PBEsol predicts that SnGeTi2O8 [P3, trigonal] has a cell volume per atom of 23.0 Å3/atom.
r2SCAN predicts that wurtzite ZnO [P63mc, hexagonal] has a cell volume per atom of 11.8 Å3/atom. Experimentally, it has a volume of 11.90 Å³/atom (293 K, diffraction).
PBEsol predicts that WSiC2 [R3m, rhombohedral] has a cell volume per atom of 11.5 Å3/atom.
LDA predicts that diamond cubic Si [Fd-3m] has a cell volume per atom of 19.6 Å3/atom. In the lab, it shows a volume of 20.02 Å³/atom (diffraction).
PET-OMat-S (machine-learned potential) predicts that MgTe3 [P-421m, tetragonal] has a cell volume per atom of 35.5 Å3/atom.
PBE predicts that HgCdSTe [R3m, rhombohedral] has a cell volume per atom of 31.1 Å3/atom.
r2SCAN predicts that BaGa5 [P6/mmm, hexagonal] has a cell volume per atom of 22.3 Å3/atom.
PBEsol predicts that Cs2AgBiBr6 double perovskite has a cell volume per atom of 35.0 Å3/atom.
PET-OMAD-S (machine-learned potential) predicts that Pd2Si [P-62m] has a cell volume per atom of 13.9 Å3/atom. In the lab, it shows a volume of 13.94 Å³/atom (diffraction).
MACE-MPA-0 (machine-learned potential) predicts that BAlAsSb [R3m, rhombohedral] has a cell volume per atom of 21.0 Å3/atom.
SevenNet-l3i5+D3(BJ) (machine-learned potential) predicts that GeSiO4 [Cmmm] has a cell volume per atom of 8.6 Å3/atom.
r2SCAN+D3(BJ)-ATM predicts that Na5LiC6 [Imm2, orthorhombic] has a cell volume per atom of 16.4 Å3/atom.
GFN1-xTB (tight binding) predicts that GaAl3P3As [Cm, monoclinic] has a cell volume per atom of 21.7 Å3/atom.
PBE gives TaSi2C2Sn [P3m1] a cell volume per atom of 14.5 Å3/atom.
PBE predicts that HfZrN2 [P4/mmm] has a cell volume per atom of 11.9 Å3/atom.
PBEsol gives ReSb4 [P-1, triclinic] a cell volume per atom of 26.0 Å3/atom.